First-principles data

compound	space group	case	method	remark	result	measured
AlB2N3	Amm2	-	PET-OMAD-S (machine-learned potential)	doubtful: it includes the strain energy of another functional's geometry	formation energy -1.0 eV/atom	-
SnS	-	two-dimensional (2D) nanosheet, -0.75% biaxial strain in its plane	HSE03	-	ionization energy 4.6 eV	-
orthorhombic SnGe$_{2}$O$_{6}$	C222	at 8 GPa	r2SCAN	-	ρ$_{calc}$ 5.395 g/cm^3; average nearest-neighbor distance 1.756 Å; shortest Sn–X distance (X in the first shell) 1.963 Å; maximum distance from Sn to its first-shell neighbors 1.963 Å; relative volume change -32.92 %	-
rhombohedral Mg$_{2}$AsH	R$\bar{3}$m	at 10 GPa	CHGNet 0.3.0 (machine-learned potential)	-	volume per atom 14 Å³/atom	-
Heusler MnCo$_{2}$Ge	-	-	PBEsol	-	electronic DOS in a window of about ±0.2 eV centered on the Fermi energy 0.313 states/eV per atom; average electron speed at the Fermi level 5.140 10⁵ m/s; DOS spin polarization near E$_{F}$ 96.85 %; isotropic shear modulus μ (Hill approximation) 103.8 GPa; Hill Young's modulus E$_{H}$ 270.1 GPa; elastic stiffness coefficient c$_{11}$ 311.2 GPa	-
tetragonal Ca$_{2}$CoSn$_{2}$O$_{7}$	P$\bar{4}$2$_{1}$m	-	r2SCAN	-	maximum local spin moment 2.630 μB	-
trigonal Cd$_{4}$Hg$_{4}$Te$_{7}$Se	P3m1	+2.4% biaxial strain in the (10-10) plane	PBEsol	-	volume per atom 34 Å³/atom	-
tetragonal Cs$_{2}$AuAlI$_{6}$	P4/mmm	-	PBE	-	formation energy -0.9 eV/atom	-
rhombohedral ordered KCl$_{0.6}$Br$_{0.4}$	R$\bar{3}$m	+3.6% shear strain between [0001] and [11-20]	WC	-	calculated min. direct gap 4.731 eV	-
Cs2SnBr6	Fm-3m	on the lattice of Cs2SnI6	PBEsol	without LO-TO splitting	highest Γ-point phonon frequency 200 cm⁻¹	-
zinc-blende GaN	-	-	PBE	-	isotropic shear modulus μ (Hill approximation) 102.5 GPa; Hill Young's modulus E$_{H}$ 256.6 GPa; elastic stiffness coefficient c$_{11}$ 253.0 GPa; elastic stiffness coefficient c$_{12}$ 131.5 GPa; elastic stiffness coefficient c$_{44}$ 145.6 GPa	C11 285 GPa (4.7 K, picosecond acoustics); GaN (F-43m): Young's modulus 293 GPa (film, Berkovich nanoindentation), C12 149 GPa (film, 515 nm, 295 K, surface Brillouin scattering), C44 157.7 GPa (film, 515 nm, 295 K, surface Brillouin scattering); GaN (P63mc): shear modulus 120 GPa (isotropic average)
monoclinic TiTaMo$_{4}$	P2/m	-0.75% biaxial strain in the (001) plane	LDA	-	volume per atom 15 Å³/atom	-
orthorhombic Sr$_{2}$ScNbO$_{6}$	Amm2	-	SevenNet-l3i5+D3(BJ) (machine-learned potential)	-	volume per atom 14 Å³/atom	-
β-SrCN$_{2}$	-	-	HSE06@PBE	-	calculated min. direct gap 5.341 eV	-
tetragonal Pb$_{2}$ZrSnO$_{6}$	P4/mmm	-	optB86b-vdW	doubtful: it includes the strain energy of another functional's geometry	formation energy -2.2 eV/atom	-
hexagonal HfV$_{4}$C$_{3}$	P6$_{3}$/mmc	-1% uniaxial strain along [0001]	r2SCAN	-	unit cell dimension a 2.949 Å; c-axis lattice parameter 23.62 Å; ρ$_{calc}$ 7.811 g/cm^3; average nearest-neighbor distance 2.151 Å; shortest C–X distance (X in the first shell) 2.000 Å; maximum distance from C to its first-shell neighbors 2.095 Å	-
orthorhombic MgZr$_{2}$O$_{5}$	Cmcm	+1.5% biaxial strain in the (001) plane	PBE	doubtful	hole effective mass (harmonic mean over directions) 1.091 mₑ	-
LaYAl2O6	R32	-	LDA	doubtful	hole effective mass (harmonic mean over directions) 0.975 mₑ	-
YRu3Si2	P6/mmm	-	PBEsol	-	unit cell dimension a 5.489 Å; c-axis lattice parameter 3.614 Å; ρ$_{calc}$ 7.894 g/cm^3; average nearest-neighbor distance 2.531 Å; shortest Y–X distance (X in the first shell) 3.169 Å; maximum distance from Y to its first-shell neighbors 3.614 Å	-
K2SbNbO6	Pmm2	-1% biaxial strain in the (100) plane	RPBE	-	hole effective mass (harmonic mean over directions) 1.226 mₑ	-
GaSb	-	-	PBEsol	-	relative energy E$_{rel}$ (reference: Pm$\bar{3}$m structure) -233.4 meV/atom	-
rhombohedral Ni$_{2}$Bi$_{2}$S$_{3}$Se$_{3}$	R3	-	r²SCAN+rVV10	-	electronic DOS in a window of about ±0.2 eV centered on the Fermi energy 0.648 states/eV per atom	-
cubic BaLaTi$_{2}$O$_{6}$	Fm$\bar{3}$m	+3.38% shear strain between [001] and [110]	LDA	-	electronic DOS in a window of about ±0.2 eV centered on the Fermi energy 0.244 states/eV per atom; strain energy 4.372 meV/atom; stress in shear 3.498 GPa	-
Mg2CdZn3O6	R3	+1.2% uniaxial strain along [0001]	PBEsol	-	volume per atom 12 Å³/atom	-